Crystal	Space group	System	Functional	Remark	Volume per atom [Å³ per atom]	measured
ScZrTaO6	P42nm	+1.2% biaxial strain in the (001) plane	MACE-MPA-0+D3(BJ) (machine-learned potential)	-	12.6	-
CsRb3Pd2H8	P-4	-	r²SCAN	-	22.0	-
YAgAuIn	I-4m2	-	TM	-	20.4	-
Ga4B2PSb5	P3m1	-	GGA-PBEsol	-	23.3	-
CaLaAlSi	Amm2	-	PET-OMat-S (machine-learned potential)	-	26.7	-
cubic BAs	F-43m	-	PET-MAD-S 1.6 (machine-learned potential)	-	13.7	volume 13.63 Å³/atom (diffraction)
magnesium selenate	Cmcm	-	GGA-PBEsol	-	12.2	-
Au2Ag8InSb	C2/m	under 2.5 GPa pressure	HSE12	-	18.1	-
PdAuNiSn2	P3m1	(10-10)-plane biaxial strain: +1%	HSE	-	18.4	-
Cu2GeS2Se	Imm2	(001)-plane biaxial strain: -0.5%	MACE-MPA-0 (machine-learned potential)	-	19.7	-
2H-tungsten(IV) selenide	-	under 0.5 GPa pressure	rev-vdW-DF2	-	20.4	WSe2 (P63/mmc) at ambient pressure: volume 20.15 Å³/atom (diffraction)
Sc7AlN8	P4/mmm	-	SG4	-	10.9	-
Mn2CoSn	F-43m	-	PET-OMat-S (machine-learned potential)	-	13.8	-
YGaF6	Fm-3m	(001)-plane biaxial strain: +2%	PET-MAD-S 1.6+D3(BJ) (machine-learned potential)	-	17.3	-
Mg2Y2Au2AgZn	P-4m2	-	HSEsol	-	20.0	-
magnesium silicon nitride	Cm	-	r²SCAN	-	10.6	-
LuBiO2	R-3m	-	GGA-PBEsol	-	17.3	-
WTa2Ru5	Fmm2	-	GGA-PBEsol	-	14.7	-
Ti6HfNb2In3	Cmmm	-1.2% biaxial strain in the (001) plane	r²SCAN	-	18.5	-
Rb2TlGaSe6	Cm	-	PET-OMat-S (machine-learned potential)	doubtful: it relaxed to a cell whose proportions differ from the given one's by over 8%	34.0	-
hexagonal lanthanum sesquioxide	-	-	vdW-DF3-opt2	-	16.3	La2O3 (Ia-3): volume 18.62 Å³/atom (diffraction)
AlSnTe3	P-31m	-	optB86b-vdW	-	32.3	-
MoWReS5Te	Cm	-	r2SCAN+D3(BJ)	-	19.3	-
SrIrAl4Si2	P4/mmm	-	PET-OMAD-S (machine-learned potential)	-	18.3	-
LaYLuF3Br6	Cm	-	r2SCAN+D3(BJ)	-	29.3	-
thallium gallium ditelluride	P3m1	-	rVV10	-	34.9	TlGaTe2 (I4/mcm): volume 30.48 Å³/atom (diffraction)
AgPt2Zn2Ga2	R-3m	-	PET-MAD-S 1.6 (machine-learned potential)	-	15.9	-
YTiC	P4/nmm	-	HSE	-	17.6	-
AsNO	I212121	-	LDA	-	14.5	-
Cd2SiS4	I-42m	+3% uniaxial deformation along [100]	GGA-PBEsol	-	24.2	-
Ca2SbBr	P4/mmm	-	GGA-PBEsol	-	29.7	-
YTiRh2	P4/mmm	-	vdW-DF-cx	-	16.9	-